Si3C2 (Imm2), at 10 GPa
functional: DFT (PBE)
density of states within about 0.2 eV of the Fermi energy: 0.156 states/eV per atom

Pb2FeNbO6 (P4/mmm), on the lattice of Ba2FeNbO6
functional: DFT (PBEsol)
density of states within about 0.2 eV of the Fermi energy: 0.269 states/eV per atom
spin polarization P close to the Fermi level: -50.06 %
largest atomic spin magnetic moment: 3.438 Bohr magnetons
lab value: unstrained PbFe0.5Nb0.5O3 (alloy, rhombohedral perovskite, R3): ordered moment 2.55 μB (polycrystal, for Fe, 4.2 K, neutron diffraction)

rhombohedral La2CoNiSe6 (R-3)
functional: DFT (PBE)
density of states within about 0.2 eV of the Fermi energy: 0.590 states/eV per atom
spin polarization P close to the Fermi level: -13.13 %
largest atomic spin magnetic moment: 0.394 Bohr magnetons

rhombohedral ordered InAs0.25Sb0.75 (R3m)
functional: DFT (PBEsol)
remark: doubtful
density of states within about 0.2 eV of the Fermi energy: 0.038 states/eV per atom

fluorite-type AuAl2, -0.5% uniaxial strain along [111]
functional: DFT (PBEsol)
density of states within about 0.2 eV of the Fermi energy: 0.305 states/eV per atom
avg. Fermi velocity vF: 10.85 10⁵ m/s
E_strained − E_unstrained: 0.216 meV per atom
applied uniaxial stress (σ > 0 for tension): -0.748 GPa

cubic Ti4CN3 (Pm-3m), at 5 GPa
functional: r2SCAN meta-GGA
density of states within about 0.2 eV of the Fermi energy: 0.359 states/eV per atom

trigonal ordered GaP0.5Sb0.5 (P3m1), -1% biaxial strain in the (0001) plane
functional: BLYP
density of states within about 0.2 eV of the Fermi energy: 0.065 states/eV per atom
E_strained − E_unstrained: 1.790 meV per atom
average in-plane stress (tensile positive): -1.143 GPa

orthorhombic PbSi4CGe4 (Imm2), +3% biaxial strain in the (001) plane
functional: r2SCAN meta-GGA
density of states within about 0.2 eV of the Fermi energy: 0.112 states/eV per atom
E_strained − E_unstrained: 15.77 meV per atom
average in-plane stress (tensile positive): 4.022 GPa

tetragonal ZrW2N3 (I4/mmm)
functional: r2SCAN meta-GGA
density of states within about 0.2 eV of the Fermi energy: 0.475 states/eV per atom

L12 TiZn3 (Pm-3m), -1% uniaxial strain along [110]
functional: DFT-LDA
density of states within about 0.2 eV of the Fermi energy: 0.739 states/eV per atom
avg. Fermi velocity vF: 3.567 10⁵ m/s
E_strained − E_unstrained: 0.406 meV per atom
applied uniaxial stress (σ > 0 for tension): -0.923 GPa

orthorhombic HfVRe (Imma)
functional: optB88-vdW
density of states within about 0.2 eV of the Fermi energy: 0.528 states/eV per atom

cubic VMn3N (Pm-3m)
functional: revPBE
remark: doubtful
density of states within about 0.2 eV of the Fermi energy: 0.657 states/eV per atom

HfTi4N5 (R-3m), +1.5% uniaxial strain along [11-20], other dimensions held
functional: DFT (PBE)
density of states within about 0.2 eV of the Fermi energy: 0.423 states/eV per atom
E_strained − E_unstrained: 3.345 meV per atom
applied uniaxial stress (σ > 0 for tension): 7.043 GPa

CrTaS4 (P-6m2), at 1 GPa
functional: rev-vdW-DF2
density of states within about 0.2 eV of the Fermi energy: 0.434 states/eV per atom

fct CoPt, at 4.5 GPa
functional: DFT (PBEsol)
density of states within about 0.2 eV of the Fermi energy: 1.086 states/eV per atom
avg. Fermi velocity vF: 3.951 10⁵ m/s
spin polarization P close to the Fermi level: -60.08 %
largest atomic spin magnetic moment: 1.794 Bohr magnetons
orientationally averaged unscreened plasma frequency: 7.166 eV
intraband plasma frequency ωp (E ∥ ab): 7.385 eV
lab value: CoPt (P4/mmm): ordered moment 1.7 μB (for Co, on a powder)

monoclinic AuAg3Sn4 (P2/m)
functional: DFT (PBE)
density of states within about 0.2 eV of the Fermi energy: 0.358 states/eV per atom

B2 CoFe (Pm-3m)
functional: DFT (PBE)
density of states within about 0.2 eV of the Fermi energy: 0.685 states/eV per atom
avg. Fermi velocity vF: 4.007 10⁵ m/s
spin polarization P close to the Fermi level: -55.01 %
largest atomic spin magnetic moment: 2.794 Bohr magnetons
lab value: ordered moment 2.9 μB (for Fe, ordered alloy, neutron diffraction and magnetometer)

hexagonal Ti2V (P-6m2)
functional: revPBE
density of states within about 0.2 eV of the Fermi energy: 1.403 states/eV per atom
avg. Fermi velocity vF: 2.142 10⁵ m/s

CrMnPAs (P3m1)
functional: DFT (PBE)
density of states within about 0.2 eV of the Fermi energy: 0.772 states/eV per atom
avg. Fermi velocity vF: 3.034 10⁵ m/s
spin polarization P close to the Fermi level: 6.35 %
largest atomic spin magnetic moment: 2.058 Bohr magnetons

cubic Ba2PbOsO6 (Fm-3m), at 3 GPa
functional: r2SCAN meta-GGA
density of states within about 0.2 eV of the Fermi energy: 0.524 states/eV per atom
spin polarization P close to the Fermi level: 88.87 %
largest atomic spin magnetic moment: 0.914 Bohr magnetons

cubic Cu4SnN4 (P-43m)
functional: r2SCAN meta-GGA
density of states within about 0.2 eV of the Fermi energy: 0.689 states/eV per atom

orthorhombic ordered Zr0.5Ti0.5Si2 (F222), +1.6% biaxial strain in the (010) plane, other dimensions held
functional: optB86b-vdW
density of states within about 0.2 eV of the Fermi energy: 0.369 states/eV per atom
E_strained − E_unstrained: 9.188 meV per atom
average in-plane stress (tensile positive): 5.871 GPa

trigonal PbSi2CGe2 (P3m1)
functional: r2SCAN meta-GGA
density of states within about 0.2 eV of the Fermi energy: 0.045 states/eV per atom

cubic Sn (Pm-3m)
functional: PW91
remark: doubtful
density of states within about 0.2 eV of the Fermi energy: 0.584 states/eV per atom

orthorhombic W2PtNi (Pmmm)
functional: r2SCAN meta-GGA
density of states within about 0.2 eV of the Fermi energy: 0.743 states/eV per atom
avg. Fermi velocity vF: 3.769 10⁵ m/s
Hill shear modulus: 96.26 GPa
VRH Young's modulus: 260.5 GPa
Poisson's ratio (Voigt–Reuss–Hill average): 0.353
longitudinal sound velocity vl (polycrystalline): 4.848 km/s

trigonal Ti2HfCN2 (P3m1)
functional: DFT (PBE)
density of states within about 0.2 eV of the Fermi energy: 0.372 states/eV per atom

hexagonal ReC2 (P6_3/mmc), on the lattice of ReB2
functional: DFT (PBEsol)
density of states within about 0.2 eV of the Fermi energy: 0.560 states/eV per atom

FeB-type HfSi, +1% biaxial strain in the (001) plane
functional: DFT (PBEsol)
density of states within about 0.2 eV of the Fermi energy: 0.222 states/eV per atom
E_strained − E_unstrained: 3.228 meV per atom
average in-plane stress (tensile positive): 3.209 GPa

cubic ordered Hf0.75Ti0.25N (Pm-3m), +2.4% uniaxial strain along [111], other dimensions held
functional: DFT (PBEsol)
density of states within about 0.2 eV of the Fermi energy: 0.373 states/eV per atom
E_strained − E_unstrained: 8.582 meV per atom
applied uniaxial stress (σ > 0 for tension): 10.70 GPa

bcc V
functional: MS2
density of states within about 0.2 eV of the Fermi energy: 1.774 states/eV per atom
avg. Fermi velocity vF: 3.923 10⁵ m/s
Hill shear modulus: 27.57 GPa
VRH Young's modulus: 79.01 GPa
C11: 273.8 GPa
C12: 156.2 GPa
lab value: shear modulus 46.7 GPa (A2), Young's modulus 128 GPa (293 K), C11 232.4 GPa (0 K, adiabatic), C12 120.17 GPa (bcc, single crystal, 300 K)

Ta4C (Pm-3m)
functional: DFT (PBEsol)
density of states within about 0.2 eV of the Fermi energy: 0.813 states/eV per atom

HfTa2Ge6 (C222)
functional: r2SCAN meta-GGA
density of states within about 0.2 eV of the Fermi energy: 0.236 states/eV per atom